First-principles data

## orthorhombic VGa (Cmcm), +1.5% (001) biaxial strain
GAM results
DOS near EF (about ±0.2 eV): 0.696 states/eV per atom
mean Fermi velocity ⟨vF⟩: 2.511 10⁵ m/s
strain energy Es: 5.401 meV/atom
average in-plane stress (tensile positive): 3.959 GPa

## tetragonal Ga2AlPAs2 (I-4m2)
r2SCAN results
orientationally averaged effective hole mass (harmonic average): 0.205 m_e

## monoclinic BaGeAs2O8 (C2/m)
r2SCAN results
avg. NN distance at the Ge site (6 neighbors): 1.881 angstrom

## half-Heusler TiPtGe (F-43m), +3% biaxial strain in the (110) plane, other dimensions held
mBEEF results
strain energy Es: 36.21 meV/atom
average in-plane stress (tensile positive): 10.71 GPa

## tetragonal TiIn (P4/mmm), at the lattice parameters of TiAl
PBEsol results
phonon-limited basal-plane resistivity at 300 K: 8.263 μΩ-cm
ρph(300 K) along c: 21.48 μΩ-cm
electron-phonon coupling constant λ: 0.210
electron MFP at 300 K: 10.99 nm

## triclinic ZnTlAlSe2STe (P1)
r2SCAN results
orientationally averaged effective hole mass (harmonic average): 0.321 m_e
highest Γ-point phonon frequency of the simulation cell: 410.3 cm⁻¹
excess enthalpy over a mechanical mixture of P1 ZnTlAlSe3Te and P1 ZnTlAlS3Te: -1.795 meV/atom

## monoclinic CaGe2O5, +1% (001) biaxial strain
r2SCAN results
volume: 11.6 A^3/atom
lab value: unstrained CaGe2O5 (P1): volume = 11.28 Å³/atom (diffraction)

## SrCaY2Au4Zn4 (C2/m), -1.2% biaxial strain in the (001) plane
MACE-MPA-0 (machine-learned potential) results
strain energy Es: 1.638 meV/atom
average in-plane stress (tensile positive): -0.954 GPa

## orthorhombic Ir4Ni (Immm)
HSE06 results
Debye characteristic temperature from elastic data: 432.9 K

## 4H-germanium, +2.4% (11-20) biaxial strain
Tersoff (force field) results
lowest optical phonon frequency at Γ (imaginary shown as negative): 74.41 cm⁻¹

## trigonal In2CF2 (P-3m1)
HSE06 results
ΔEf: -0.82 eV atom⁻¹

## triclinic YSc5WO12 (P1), +1% (001) biaxial strain
r2SCAN results
lowest optical phonon frequency at Γ (imaginary shown as negative): 119.5 cm⁻¹
mean high-frequency relative permittivity: 4.697
directionally averaged long-wavelength refractive index: 2.167